r2SCAN run on TiRhCuGa (F-43m), +2.4% biaxial strain in the (111) plane, other dimensions held finished: lowest optical-branch frequency at the BZ center (negative for an imaginary mode) = 87.40 1/cm
r2SCAN run on cubic NaRb₂AsF₆ (No. 225) finished: lowest optical-branch frequency at the BZ center (negative for an imaginary mode) = 57.76 1/cm, average high-frequency dielectric constant = 2.331, directionally averaged long-wavelength refractive index = 1.527, Δn (n_e − n_o) = 0.000
SevenNet-l3i5 (machine-learned potential) run on trigonal Ta₂Si₃C₅ (No. 156), under uniaxial strain of -0.75% in the [0001] direction finished: lowest optical-branch frequency at the BZ center (negative for an imaginary mode) = 50.17 1/cm
MACE-MPA-0+D3(BJ) (machine-learned potential) run on tetragonal VGdO₄ (No. 125), under uniaxial strain of -2% in the [110] direction finished: lowest optical-branch frequency at the BZ center (negative for an imaginary mode) = 67.27 1/cm
HSE06 run on rhombohedral Cu₂CoLa (No. 160) finished: lowest optical-branch frequency at the BZ center (negative for an imaginary mode) = 72.24 1/cm
PBEsol run on orthorhombic ordered Mg₀.₇₅Cd₀.₂₅O (No. 44) finished: lowest optical-branch frequency at the BZ center (negative for an imaginary mode) = 121.9 1/cm
PBEsol run on hexagonal ZrTa₂N₃ (No. 194) finished: lowest optical-branch frequency at the BZ center (negative for an imaginary mode) = 68.42 1/cm, ρ_ph(300 K) in the ab plane = 17.22 μΩ·cm, e-ph resistivity at 300 K (I ∥ c) = 52.27 μΩ·cm, λ = 0.473, mean free path l_e of conduction electrons at 300 K = 6.921 nm
HSE06 run on Ca2HfZrAs4 (P2/m) finished: lowest optical-branch frequency at the BZ center (negative for an imaginary mode) = 76.83 1/cm
PBEsol run on monoclinic CaBa₂O₃ (No. 15), [001]–[010] shear strain: +1.2% finished: lowest optical-branch frequency at the BZ center (negative for an imaginary mode) = 44.75 1/cm, average high-frequency dielectric constant = 4.070, directionally averaged long-wavelength refractive index = 2.017
SevenNet-l3i5+D3(BJ) (machine-learned potential) run on KRbCdZn2Se4 (Cm) finished: lowest optical-branch frequency at the BZ center (negative for an imaginary mode) = 35.39 1/cm
rev-vdW-DF2 run on monoclinic PtS₂Cl₂ (No. 12) finished: lowest optical-branch frequency at the BZ center (negative for an imaginary mode) = 95.85 1/cm
HSE06+D3(BJ) run on Ga2Si4O11 (P-1) finished: lowest optical-branch frequency at the BZ center (negative for an imaginary mode) = -144.6 1/cm
HSE06 run on monoclinic Sn₄PbO₉ (No. 5) finished: lowest optical-branch frequency at the BZ center (negative for an imaginary mode) = 35.15 1/cm
PBEsol run on chalcostibite CuSbS₂, -1.5% equibiaxial strain in (001) finished: lowest optical-branch frequency at the BZ center (negative for an imaginary mode) = 30.12 1/cm, Tr(κ_L)/3 at 300 K = 3.347 W/m-K, average κ_L at 300 K (isotopically pure) = 3.359 W/m-K; vs experiment: unstrained CuSbS2 (Pnma): thermal conductivity 1.5 W/(m K) (300 K)
HSE06 run on tetragonal AlAuTa₂ (No. 139) finished: lowest optical-branch frequency at the BZ center (negative for an imaginary mode) = 100.3 1/cm
PET-OMAD-S (machine-learned potential) run on tetragonal Si₃CGe₂ (No. 119) finished: lowest optical-branch frequency at the BZ center (negative for an imaginary mode) = 92.43 1/cm
SevenNet-l3i5 (machine-learned potential) run on tetragonal Pd₄S (No. 114), under uniaxial strain of +2% in the [110] direction finished: lowest optical-branch frequency at the BZ center (negative for an imaginary mode) = 39.22 1/cm
PET-MAD-S 1.6 (machine-learned potential) run on ZnPbAsSb (Cc), on the lattice of ZnSnAsSb finished: lowest optical-branch frequency at the BZ center (negative for an imaginary mode) = 42.65 1/cm
r2SCAN run on orthorhombic Hf₂N₂S (No. 71) finished: lowest optical-branch frequency at the BZ center (negative for an imaginary mode) = 103.8 1/cm, Tr(κ_L)/3 at 300 K = 17.66 W/m-K, average κ_L at 300 K (isotopically pure) = 17.86 W/m-K
PET-OMat-S (machine-learned potential) run on Ti6IrBi (Pm-3), +0.5% biaxial strain in the (001) plane finished: lowest optical-branch frequency at the BZ center (negative for an imaginary mode) = 96.09 1/cm
PBEsol+D3(BJ)+SOC run on hexagonal MgBaPH (No. 186), (0001)-plane biaxial strain: -3%, cell clamped out of plane finished: lowest optical-branch frequency at the BZ center (negative for an imaginary mode) = 72.29 1/cm
HSE06 run on cubic TaTlSr₂O₆ (No. 225) finished: lowest optical-branch frequency at the BZ center (negative for an imaginary mode) = -189.7 1/cm
PBEsol run on rhombohedral AlBAs₂ (No. 160), under uniaxial strain of -3% in the [1-100] direction, other dimensions fixed finished: lowest optical-branch frequency at the BZ center (negative for an imaginary mode) = 80.11 1/cm
PBEsol run on orthorhombic In₅NP₃As (No. 44) finished: lowest optical-branch frequency at the BZ center (negative for an imaginary mode) = 43.44 1/cm